Formula & Symmetry & System & Theory & Remark & Result & lab value \\
\hline
Bi$_{2}$Sr$_{2}$O$_{5}$ & Pnma, No. 62 & geometry optimized with r2SCAN & DD-RSH-CAM with spin-orbit coupling & - & computed minimum direct band gap 4.12 eV & - \\
Sn2Ta2O7 & Fd-3m & - & PBE+D3 & - & mean atomic volume 14 Å³ per atom & volume 13.04 Å³/atom (diffraction) \\
marcasite-type RuAs$_{2}$ & - & geometry optimized with r2SCAN & PBE0 & - & computed E$_{gap}$ 1.6 eV & band gap 0.69 eV (powder, temperature-dependent resistivity) \\
laurite (RuS$_{2}$) & - & geometry optimized with r2SCAN & r²SCANh & - & computed minimum direct band gap 1.90 eV & smallest direct gap 1.85 eV \\
wurtzite-stannite CdCu$_{2}$GeS$_{4}$ & Pmn2$_{1}$, No. 31 & geometry optimized with r2SCAN & CAM-B3LYP & - & computed minimum direct band gap 4.36 eV & band gap 2.05 eV (orthorhombic) \\
V & Im$\bar{3}$m, No. 229 & - & vdW-DF-cx & - & bulk modulus B$_{0}$ 194 GPa & bulk modulus 151 GPa (polycrystal, 295 K, ultrasonic interferometry) \\
CeN & Fm$\bar{3}$m, No. 225 & - & B3LYP & - & mean atomic volume 18 Å³ per atom & volume 15.73 Å³/atom (diffraction) \\
Ba2GdInTe5 & Cmc21 & - & r2SCAN & - & formation energy -1.6 eV atom⁻¹ & - \\
rock-salt LaS & Fm$\bar{3}$m, No. 225 & - & PBEsol & the same as its TO mode, since it is a metal in this method & zone-center LO phonon frequency 268 cm⁻¹ & - \\
MnKCs$_{2}$F$_{6}$ & Fm$\bar{3}$m, No. 225 & - & rVV10 & - & lattice parameter a 9.040 angstrom & a = 9.067 Å (single crystal, single-crystal X-ray diffraction) \\
scheelite-type CaMoO4 & I41/a & - & BEEF-vdW & - & c$_{33}$ 103 GPa; c$_{44}$ 30.2 GPa; c$_{66}$ 36.6 GPa & C33 126 GPa (single crystal, 293 K), C44 36.9 GPa (tetragonal 4/m, single crystal), C66 45.1 GPa (tetragonal, single crystal, 298 K) \\
K$_{2}$CdC$_{4}$N$_{4}$ & Fd$\bar{3}$m, No. 227 & - & r2SCAN & - & formation energy -0.1 eV atom⁻¹ & - \\